| formula | symmetry | system | theory | remark | result | expt. |
|---|---|---|---|---|---|---|
| TaMoGeSi3 | Amm2 | - | PET-OMat-S (machine-learned potential) | - | formation energy -0.34 eV per atom | - |
| NaLaSn2O6 | P4/mmm | - | GGA-PBE | doubtful | hole mass (harmonic mean over directions) 1.911 m_e | - |
| Cl1 F2 N1 Ti2 | Pmmm | -1% uniaxial strain along [010] | GGA-PBE | - | density of states within about 0.2 eV of the Fermi level 0.434 states/eV per atom | - |
| Al1 Ga2 In1 O6 | P-3m1 | -0.75% biaxial strain in the (10-10) plane | HSE06@PBE | - | computed smallest direct gap 3.635 eV | - |
| Al4 P3 Sb1 | Amm2 | on the lattice of Al4P3As | MACE-MPA-0 (machine-learned potential) | - | bulk modulus 111 GPa | - |
| Ba1 Cd1 Cl2 F2 | R-3m | - | GGA-PBEsol | - | volume 23.8 Å³ per atom | - |
| Mn6 N2 Pt1 Ru1 | P4/mmm | - | LAK | - | density of states within about 0.2 eV of the Fermi level 0.703 states/eV per atom; spin polarisation near the Fermi level 23.47 %; largest spin moment on one atom 3.565 μB | - |
| Br1 Cl1 Cs2 | C2/m | +0.8% biaxial strain in the (001) plane | GGA-PBE | - | volume 47.8 Å³ per atom | - |
| Ag2 Bi1 Ga1 O4 | P-3m1 | - | MACE-MPA-0 (machine-learned potential) | - | volume 15.5 Å³ per atom | - |
| Ba3Ca3InBiO2 | P-4m2 | - | r²SCAN | - | density 5.254 g/cm³; mean distance to the nearest neighbour 2.741 Å; lattice constant a 5.214 Å; lattice constant c 10.32 Å; mean distance from the In site to its 12 nearest neighbours 3.674 Å | - |
| Cd3 S2 Se1 | I-4m2 | - | GGA-PBEsol | - | volume 25.9 Å³ per atom | - |
| B2 TiPt | Pm-3m | - | GGA-PBEsol | - | volume 15.5 Å³ per atom | volume 16.26 Å³/atom (diffraction) |
| B2 Br8 Mg1 | P-3m1 | - | PBE+D3(BJ) | - | computed band gap 2.12 eV | - |
| Ga1 P2 Sc1 | P3m1 | - | PW91 | - | formation energy -0.69 eV per atom | - |
| TlGaBi2 | P-4m2 | - | vdW-DF-cx | doubtful | computed band gap 0.00 eV | - |
| Ti2NbTa2C5 | R3m | at 3 GPa | optB88-vdW | - | density of states within about 0.2 eV of the Fermi level 0.304 states/eV per atom | - |
| half-Heusler VFeSb | - | on the lattice of NbFeSb | DFT-LDA | - | largest spin moment on one atom 0.000 μB | - |
| Si2 Sn1 | C2/m | -1% uniaxial strain along [001] | GFN1-xTB (tight binding) | - | energy relative to the unstrained cell 0.305 meV/atom; uniaxial stress, positive in tension -0.606 GPa | - |
| brannerite-type zinc metavanadate | - | -0.8% biaxial strain in the (001) plane | r²SCAN | - | energy relative to the unstrained cell 1.107 meV/atom; mean in-plane stress, positive in tension -1.822 GPa | - |
| LiAgO2 | C2/m | at 10 GPa | GGA-PBEsol | - | lattice constant a 5.472 Å; lattice constant b 2.889 Å; lattice constant c 5.497 Å; density 6.320 g/cm³; mean distance to the nearest neighbour 1.980 Å | - |
| h-boron nitride | P6_3/mmc | at 6 GPa | GFN1-xTB (tight binding) | - | volume 7.7 Å³ per atom | BN (P63/mmc) at ambient pressure: volume 9.04 Å³/atom (diffraction) |
| cubic calcium titanate | - | at 2.5 GPa | PET-OMat-S (machine-learned potential) | - | shear modulus (Hill average) 104.8 GPa; Young's modulus (Hill average) 264.4 GPa; elastic constant C11 347.7 GPa; elastic constant C12 103.6 GPa; elastic constant C44 94.59 GPa; Poisson's ratio (Hill average) 0.262 | CaTiO3 (perovskite, Pnma): shear modulus 104 GPa (isotropic aggregate value); CaTiO3 (perovskite, Pnma) at ambient pressure: Poisson's ratio 0.25 |
| Cd1 Mn1 Te2 | Cm | +1.5% uniaxial strain along [010] | GGA-PBEsol | - | longest distance from Cd to its first shell of neighbours 2.803 Å; mean transverse strain -0.559 % | - |
| CoNiB | Ima2 | - | MACE-MPA-0 (machine-learned potential) | - | bulk modulus 246 GPa | - |
| Al1 In2 P3 | I-4m2 | - | MACE-MPA-0 (machine-learned potential) | - | shear modulus (Hill average) 35.19 GPa; Young's modulus (Hill average) 91.90 GPa; elastic constant C11 136.0 GPa; elastic constant C12 35.18 GPa; elastic constant C13 64.09 GPa; elastic constant C33 110.9 GPa | - |
| Ni1 Sb9 Ta5 | P4/n | - | GGA-PBE | - | volume 21.2 Å³ per atom | - |
| C2 In2 Sr3 Zr3 | P-4m2 | - | PET-OMat-S (machine-learned potential) | - | lowest optical phonon at the zone centre (negative if imaginary) -306.8 cm⁻¹ | - |
| In2 S1 Se1 | P-6m2 | - | MACE-MPA-0+D3(BJ) (machine-learned potential) | - | shear modulus (Hill average) 19.95 GPa; Young's modulus (Hill average) 49.85 GPa; elastic constant C11 76.76 GPa; elastic constant C12 28.60 GPa; elastic constant C13 11.46 GPa; elastic constant C33 52.52 GPa | - |
| Br1 N1 Ta4 | P4mm | - | GGA-PBE | - | volume 17.1 Å³ per atom | - |
| Ge1 N4 Si1 Sn1 | Pm | - | GGA-PBEsol | - | shortest distance from Ge to its first shell of neighbours 1.813 Å; longest distance from Ge to its first shell of neighbours 1.885 Å | - |
| TlBiOSe | C2/m | - | GGA-PBE | - | formation energy -0.63 eV per atom | - |
| Ba2 Nb1 O6 Ti1 | P4/mmm | +6.75% shear strain between [100] and [001] | PET-OMat-S (machine-learned potential) | without LO-TO splitting | highest zone-center phonon 610 cm⁻¹ | - |